| crystal | symmetry | system | functional | result | observed |
|---|---|---|---|---|---|
| Na2SrCl4 | Pbam | - | r2SCAN+rVV10 | calculated least direct gap 5.59 eV | - |
| Pd₆Tl₂B | I4/mmm | ISPIN = 1 | r²SCAN | energy of formation -0.2 eV/atom | - |
| TiVN₂ | P6₃/mmc | - | r²SCAN | density 5.77 g/cm³; cohesive energy 6.26 eV/atom; states at Fermi level 0.652 per eV per atom | - |
| SiC: 4H-SiC with 2 Al and 3 C added, and 2 Si removed, in charge state −1, structure 08fc70 | - | - | r²SCAN | energy from the start -8.41 eV | - |
| dicalcium silicide (Ca₂Si) | P6₃/mmc | (112̄2)-oriented surface | r²SCAN | surface energy 0.8 J/m2 | - |
| Cd₄SF₆ | Fd3̄m | - | r²SCAN | density 5.63 g/cm³; energy above competing phases 63 meV/atom; cohesive energy 3.26 eV/atom | - |
| CsHoAl₄C₄ | P3̄m1 | - | r²SCAN | energy of formation -0.2 eV/atom | - |
| Sr₄Ca₂Se₃Cl₆ | P31m | - | r2SCAN+rVV10 | net moment 0.0 μB/atom | - |
| thallium(III) oxychloride (TlOCl) | Pmmn | - | r2SCAN+rVV10 | calculated least direct gap 1.41 eV | - |
| NiBe2 | I4/mmm | - | GGA-PBE | volume 9 Å³/atom | - |
| burnt lime (CaO) | - | - | r2SCAN+rVV10 | volume 14 Å³/atom | volume = 13.97 Å³/atom (293 K, diffraction) |
| −1% strained H₂N-Si-O-Si(NH)-F surface dimer | - | - | GGA-PBE | strain and crowding energy 0.70 eV per dimer; ionisation energy 4.66 eV | - |
| Cu₃GeS₃Br | Pm | - | r²SCAN | volume 19 Å³/atom | - |
| Na₉Li₁₉Si₇O₂₈ | P1 | interstitial O | r²SCAN | binding energy of one added O atom 0.20 eV; volume that one added O atom takes up 7.5 Å³ | - |
| MnAu₄ | I4/m | - | r²SCAN | density 16.42 g/cm³; energy above competing phases -17 meV/atom; cohesive energy 3.58 eV/atom; states at Fermi level 0.29 per eV per atom | density = 16.7 g/cm³ (ordered tetragonal) |
| magnesium chloride bromide (MgBrCl) | P3̄m1 | - | DD-RSH-CAM with spin-orbit coupling | calculated band gap 7.5 eV | - |
| Cu₅In₂Al₃O₁₀ | P1̄ | - | the study of doping limits (r2SCAN, against HSE06's band edges) | p-type doping limit above the valence-band top -0.51 eV; n-type doping limit below the conduction-band bottom 0.72 eV | - |
| KCaH3 | Pnma | - | r²SCAN | net moment 0.0 μB/atom | - |
| (001) beta-oxovanadium(V) phosphate surface | - | - | band alignment in G0W0 (on r2SCAN's bands) | ionisation energy by G0W0 8.98 eV; electron affinity by G0W0 at the most stable face 5.26 eV | - |
| holmium tritelluride (HoTe₃) | Cmcm | - | r2SCAN+rVV10 | energy of formation -1.1 eV/atom | - |
| sodium hexafluoroplumbate(IV) (Na₂PbF₆) | P4₂/mnm | - | r2SCAN+rVV10 | mean electron mass 0.98 m_e | - |
| Na₄V₂O₇ | P2₁2₁2₁ | - | r²SCAN | energy of formation -2.4 eV/atom | Na4V2O7 (phase not stated): formation enthalpy = -2934.7 kJ/mol (298 K) |
| RbIn₃Br₄ | P1̄ | - | r2SCAN+rVV10 | net moment 0.0 μB/atom | - |
| spinel CdAl2O4 | Fd-3m | - | r²SCAN | density 5.21 g/cm³; energy above competing phases 28 meV/atom; cohesive energy 5.50 eV/atom | - |